{"compound": "SbSe₃", "space_group": "P4/mmm, tetragonal", "system": "with the lattice vectors of AgSe₃", "method": "PET-OMAD-S (machine-learned potential)", "bulk modulus [GPa]": 90}
{"compound": "Ba2YNbO6", "space_group": "Fm-3m", "system": "on the lattice of Ba2ScNbO6", "method": "DFT-PBE", "static dielectric constant": 50.6, "experimental value": "unstrained Ba2YNbO6 (Fm-3m): static permittivity 33 (at 1 MHz)"}
{"compound": "TiMoN2", "space_group": "P-6", "method": "DFT-PBEsol", "density of states within about 0.4 eV of the Fermi level [states/eV per atom]": 0.295}
{"compound": "TiNbGe₂Si₂", "space_group": "F222, orthorhombic", "system": "+2% [010] uniaxial strain", "method": "DFT-PBEsol", "volume [Å³/atom]": 15.1}
{"compound": "CuCaP", "space_group": "P-62m, hexagonal", "method": "DFT-r2SCAN", "density [g/cm³]": 4.269, "mean distance to the nearest neighbour [Å]": 2.661, "lattice constant a [Å]": 6.658, "lattice constant c [Å]": 4.092, "mean distance from the Cu site to its 12 nearest neighbours [Å]": 2.892}
{"compound": "ordered PbS₀.₅Se₀.₅", "space_group": "R-3m, rhombohedral", "system": "(0001)-plane biaxial strain: +1%", "method": "DFT-r2SCAN", "calculated band gap [eV]": 0.59, "experimental value": "unstrained PbS0.5Se0.5 (alloy, Fm-3m): band gap 0.33 eV (300 K)"}
{"compound": "ordered Mg₀.₅Zn₀.₅O", "space_group": "C2/c, monoclinic", "method": "DFT-PBE", "formation energy [eV/atom]": -1.99}
{"compound": "In3GaP2As2", "space_group": "P-4m2", "system": "+3% shear strain between [100] and [001]", "method": "rev-vdW-DF2", "energy relative to the unstrained cell [meV/atom]": 2.719, "shear stress [GPa]": 1.143}
{"compound": "Zr4Co7Ge6", "space_group": "Im-3m", "system": "+2.4% biaxial strain in the (111) plane", "method": "DFT-PBE", "density of states within about 0.4 eV of the Fermi level [states/eV per atom]": 0.582, "energy relative to the unstrained cell [meV/atom]": 17.35, "mean in-plane stress, positive in tension [GPa]": 7.614}
{"compound": "CoNiSi", "space_group": "F-43m, cubic", "system": "with the lattice vectors of PtNiSi", "method": "vdW-DF-cx", "density of states at the Fermi level [states/eV per atom]": 2.160, "mean Fermi velocity [10⁵ m/s]": 1.385, "spin polarisation near the Fermi level [%]": -74.56, "largest spin moment on one atom [μB]": 1.414}
{"compound": "Fe", "space_group": "Fm-3m", "system": "spins alternating (001) planes", "method": "DFT-PBEsol", "volume [Å³/atom]": 10.3, "experimental value": "Fe (Fm-3m): volume 11.58 Å³/atom (diffraction)"}
{"compound": "GeSi5N8", "space_group": "R-3m", "system": "at 6 GPa", "method": "GFN1-xTB (tight binding)", "mean electron effective mass [m_e]": 0.38}
{"compound": "AlNbO4", "space_group": "P-4m2", "method": "DFT-PBEsol", "formation energy [eV/atom]": -2.73}
{"compound": "cubic CsGeBr₃", "method": "DFT-PBEsol", "mean electron effective mass [m_e]": 0.07}
{"compound": "hcp Ru", "system": "P = 7.5 GPa", "method": "DFT-PBEsol", "volume [Å³/atom]": 13.0, "experimental value": "Ru (P63/mmc) at ambient pressure: volume 13.55 Å³/atom (diffraction)"}
{"compound": "CdNiTe2", "space_group": "R-3m", "method": "vdW-DF", "density of states within about 0.2 eV of the Fermi level [states/eV per atom]": 0.644, "mean Fermi velocity [10⁵ m/s]": 4.976}
{"compound": "In₂B₄N₅P", "space_group": "P3m1, trigonal", "method": "PET-MAD-S 1.6 (machine-learned potential)", "remark": "doubtful: it includes the strain energy of another functional's geometry", "formation energy [eV/atom]": 0.35}
{"compound": "Sr₃Zr₂TiO₉", "space_group": "Cmmm, orthorhombic", "system": "sheared by +1.5% between the [010] and [100] axes", "method": "DFT-PBEsol", "hole mass (harmonic mean over directions) [m_e]": 1.385, "energy relative to the unstrained cell [meV/atom]": 0.790, "shear stress [GPa]": 1.419}
{"compound": "Zr₂N", "space_group": "P4₂/mnm, tetragonal", "method": "DFT-PBEsol", "volume [Å³/atom]": 15.7}
{"compound": "ReMoS₄", "system": "2D form, +0.8% in-plane uniaxial strain perpendicular to the shortest lattice vector", "method": "PET-OMAD-S (machine-learned potential)", "energy relative to the unstrained cell [meV/atom]": 0.479, "uniaxial stress, positive in tension [N/m]": 0.743}
{"compound": "ordered In₀.₅Ga₀.₅Te", "space_group": "P-6m2, hexagonal", "method": "PBE+D3", "calculated smallest direct gap [eV]": 0.253}
{"compound": "InAsS₂", "space_group": "P-6m2, hexagonal", "method": "DFT-PBEsol", "volume [Å³/atom]": 21.8}
{"compound": "SnCuPF", "space_group": "P4/mmm, tetragonal", "system": "sheared by +1.5% between the [001] and [100] axes", "method": "DFT-PBEsol", "density of states within about 0.2 eV of the Fermi level [states/eV per atom]": 0.140, "energy relative to the unstrained cell [meV/atom]": 0.231, "shear stress [GPa]": 0.302}
{"compound": "BaAl₂SnO₆", "space_group": "R32, rhombohedral", "method": "DFT-PBEsol", "calculated smallest direct gap [eV]": 0.314}